hexagonal iron germanide [P6/mmm, No. 191], -3.6% uniaxial deformation along [1-100] by PBEsol+SOC => net magnetic moment μ 0.68 μ_B/atom; vs experiment: unstrained FeGe (cubic B20, P213): saturation moment per atom = 0.5 μB
NbCo3 [Fmmm] by HSE06 hybrid DFT => net magnetic moment μ 1.01 μ_B/atom; vs experiment: NbCo3 (C15, Fd-3m): saturation moment per atom = 0.128 μB
MgCo2Al3 [P4/mmm, No. 123], at the lattice parameters of MgRu2Al3 by HSEsol => net magnetic moment μ 0.29 μ_B/atom
MgFe2O3 [C2/m, No. 12] by r2SCAN meta-GGA (remark: not the ground state) => net magnetic moment μ 0.00 μ_B/atom
CoMn [Pm-3m, No. 221] by HSE06 hybrid DFT => net magnetic moment μ 2.86 μ_B/atom
CaZnVO4 [Imma, No. 74] by DFT (PBEsol) => net magnetic moment μ 0.14 μ_B/atom
hexagonal tricobalt nitride, -0.75% uniaxial deformation along [0001] by rMGGAC => net magnetic moment μ 0.97 μ_B/atom
Cu2MnZrS4 [Fmm2, No. 42] by WC => net magnetic moment μ 0.00 μ_B/atom
FeCo4Mn [P3m1, No. 156] by HSE06 hybrid DFT => net magnetic moment μ 2.51 μ_B/atom
Ba2Cu2CoO2S2 [I4/mmm], at 6 GPa by EV93 => net magnetic moment μ 0.23 μ_B/atom
TaRuNi4 [F-43m, No. 216] by LDA+SOC => net magnetic moment μ 0.15 μ_B/atom
Cu2Sb-type manganese aluminum germanide [P4/nmm, No. 129], (110) plane strained biaxially by +2%, remaining dimensions unchanged by HSE06 hybrid DFT => net magnetic moment μ 1.22 μ_B/atom; vs experiment: unstrained MnAlGe (Cu2Sb type, P4/nmm): saturation moment per atom = 0.567 μB
Fr2MoOI5 [I4mm, No. 107] by PBEsol+U (remark: not the ground state) => net magnetic moment μ 0.11 μ_B/atom
Sr2AuCoSi2 [P-4m2, No. 115] by HSE06 hybrid DFT (remark: not the ground state) => net magnetic moment μ 0.32 μ_B/atom
TiReSSe3 [P3m1, No. 156] by r²SCAN+rVV10+SOC => net magnetic moment μ 0.16 μ_B/atom
CaMn2P2 [P-3m1], +1.5% uniaxial strain along [0001], other dimensions held by r2SCAN meta-GGA => net magnetic moment μ 1.25 μ_B/atom